Simulation summary

Within PW91, LaNi2 [Fd-3m, #227] (on the lattice of ZrNi2) is found to have a DOS near EF (about ±0.2 eV) of 0.622 states/eV per atom and a largest local spin magnetic moment μ_spin of 0.000 μ_B. Within PBEsol, L12 PtPd3 [Pm-3m, #221] is found to have a DOS near EF (about ±0.2 eV) of 1.878 states/eV per atom, a mean Fermi velocity ⟨vF⟩ of 2.824 10⁵ m/s, a modulus of rigidity (Hill average) of 65.21 GPa, a VRH Young's modulus of 179.4 GPa, an elastic modulus C11 of 289.5 GPa and an elastic modulus C12 of 215.7 GPa. TaMnB2 [Amm2, #38] (-0.75% biaxial strain in the (010) plane) was studied in PBEsol, where its DOS near EF (about ±0.2 eV) equals 0.539 states/eV per atom, its mean Fermi velocity ⟨vF⟩ equals 3.096 10⁵ m/s, its DOS spin polarization near EF equals 34.34 %, its largest local spin magnetic moment μ_spin equals 1.625 μ_B, its elastic strain energy equals 1.902 meV/atom and its mean in-plane stress (negative in compression) equals -3.954 GPa. Within PBE+D3(BJ), SnReS3Se [P3m1, #156] is found to have a DOS near EF (about ±0.2 eV) of 0.424 states/eV per atom. CuAuNiGa [F-43m, #216] was studied in revPBE, where its DOS near EF (about ±0.2 eV) equals 0.458 states/eV per atom and its mean Fermi velocity ⟨vF⟩ equals 7.630 10⁵ m/s. TaNb3C2N2 [Pmm2] (+1% biaxial strain in the (001) plane) was studied in WC, where its DOS near EF (about ±0.2 eV) equals 0.564 states/eV per atom. LaNi2Ge2 [I4/mmm, #139] was studied in LAK, where its DOS near EF (about ±0.2 eV) equals 0.748 states/eV per atom. Within r2SCAN, Ga2Cu [P4/mmm] is found to have a DOS near EF (about ±0.2 eV) of 0.313 states/eV per atom. Within AM05, ZrNi3 [Pm-3m, #221] (on the lattice of TiNi3) (remark: doubtful: the average over energy may be far from the value at the Fermi level itself, and can even change the other way) is found to have a DOS near EF (about ±0.2 eV) of 0.612 states/eV per atom and a mean Fermi velocity ⟨vF⟩ of 1.645 10⁵ m/s. Within PBEsol, CsCo2As2 [I4/mmm, #139] is found to have a DOS near EF (about ±0.2 eV) of 0.419 states/eV per atom. L12 Pd3Au (+2% biaxial strain in the (110) plane, other dimensions held) was studied in RPBE, where its DOS near EF (about ±0.2 eV) equals 1.323 states/eV per atom. SnTiTe4 [P-3m1, #164] (at 1.5 GPa) was studied in LDA (VWN), where its DOS near EF (about ±0.2 eV) equals 0.568 states/eV per atom. Within r2SCAN, CrSb (chromium antimonide) [F-43m, #216] (at 10 GPa) is found to have a DOS near EF (about ±0.2 eV) of 0.364 states/eV per atom, a mean Fermi velocity ⟨vF⟩ of 6.300 10⁵ m/s, a DOS spin polarization near EF of 100 % and a largest local spin magnetic moment μ_spin of 3.082 μ_B. In the lab, CrSb (P63/mmc) at ambient pressure shows an ordered moment of 2.48 μB (single crystal, for Cr, 1.5 K, single-crystal neutron diffraction). Zn2CrGe2 [Imm2, #44] was studied in PBEsol, where its DOS near EF (about ±0.2 eV) equals 0.346 states/eV per atom, its DOS spin polarization near EF equals -29.23 % and its largest local spin magnetic moment μ_spin equals 1.860 μ_B. PdCuCo4 [P4/mmm, #123] was studied in PBE (remark: doubtful), where its DOS near EF (about ±0.2 eV) equals 1.414 states/eV per atom. Within r2SCAN, a sheet of CrTe2 (+0.8% uniaxial strain along a shortest lattice vector) is found to have a DOS near EF (about ±0.2 eV) of 0.398 states/eV per atom, a DOS spin polarization near EF of 50.62 % and a largest local spin magnetic moment μ_spin of 2.990 μ_B. Sc3YBN5 [R3m, #160] was studied in RPBE, where its DOS near EF (about ±0.2 eV) equals 0.013 states/eV per atom. Within r2SCAN, TiTaCu6 [Pmm2, #25] (+2.4% shear strain between [100] and [001]) is found to have a DOS near EF (about ±0.2 eV) of 0.451 states/eV per atom, an elastic strain energy of 1.055 meV/atom and a τ of 1.068 GPa. Cu [Fm-3m] was studied in r2SCAN, where its DOS near EF (about ±0.2 eV) equals 0.283 states/eV per atom, its mean Fermi velocity ⟨vF⟩ equals 11.53 10⁵ m/s, its modulus of rigidity (Hill average) equals 57.47 GPa, its VRH Young's modulus equals 154.4 GPa, its elastic modulus C11 equals 201.6 GPa and its elastic modulus C12 equals 145.2 GPa. When it is measured, the shear modulus is 48 GPa (polycrystal, 293 K), the Young's modulus is 124 GPa (fcc), the C11 is 168 GPa (fcc, single crystal) and the C12 is 121 GPa (fcc, single crystal, 298 K). Within r2SCAN+D3(BJ), Cd3STe2 [P-3m1] is found to have a DOS near EF (about ±0.2 eV) of 0.205 states/eV per atom. IrAg [Cmmm, #65] was studied in LAK, where its DOS near EF (about ±0.2 eV) equals 0.915 states/eV per atom and its mean Fermi velocity ⟨vF⟩ equals 4.236 10⁵ m/s. Within rev-vdW-DF2, ordered Hf0.25Ti0.75Si [Pm, #6] is found to have a DOS near EF (about ±0.2 eV) of 0.297 states/eV per atom. Within optB88-vdW, TaMo3As4 [P-6m2] (+1% uniaxial strain along [0001]) is found to have a DOS near EF (about ±0.2 eV) of 0.415 states/eV per atom, an elastic strain energy of 1.234 meV/atom and an axial stress under uniaxial loading (tensile positive) of 2.407 GPa. L12 scandium trialuminide (at 4 GPa) was studied in r2SCAN, where its DOS near EF (about ±0.2 eV) equals 0.285 states/eV per atom and its mean Fermi velocity ⟨vF⟩ equals 8.164 10⁵ m/s. PtPd4 [R-3m, #166] (+2% uniaxial strain along [0001]) was studied in PW91, where its DOS near EF (about ±0.2 eV) equals 1.968 states/eV per atom. ordered Hf0.75Ti0.25N [Pm-3m, #221] (+1% uniaxial strain along [111]) was studied in r2SCAN, where its DOS near EF (about ±0.2 eV) equals 0.376 states/eV per atom, its elastic strain energy equals 1.063 meV/atom and its axial stress under uniaxial loading (tensile positive) equals 3.467 GPa. LaIr2 [Fd-3m, #227] was studied in SCAN (remark: doubtful), where its DOS near EF (about ±0.2 eV) equals 0.591 states/eV per atom. Within PBE, Ta2WCrP4 [P3m1, #156] is found to have a DOS near EF (about ±0.2 eV) of 0.513 states/eV per atom. fcc palladium was studied in AM05, where its DOS near EF (about ±0.2 eV) equals 2.098 states/eV per atom, its mean Fermi velocity ⟨vF⟩ equals 2.924 10⁵ m/s, its elastic modulus C11 equals 252.1 GPa and its elastic modulus C12 equals 191.0 GPa. As measured, it has a C11 of 234.1 GPa (0 K, low-temperature limit) and a C12 of 173 GPa (single crystal, 298 K). Within PBEsol, TaCoAl2 [I4/mmm, #139] (remark: not the ground state) is found to have a DOS near EF (about ±0.2 eV) of 0.999 states/eV per atom, a mean Fermi velocity ⟨vF⟩ of 2.709 10⁵ m/s, a DOS spin polarization near EF of -17.72 % and a largest local spin magnetic moment μ_spin of 0.395 μ_B. Within rSCAN, In4N3P [P3m1] is found to have a DOS near EF (about ±0.2 eV) of 0.079 states/eV per atom. Within LDA, an ultrathin sheet of MgGeSe3 is found to have a DOS near EF (about ±0.2 eV) of 0.419 states/eV per atom.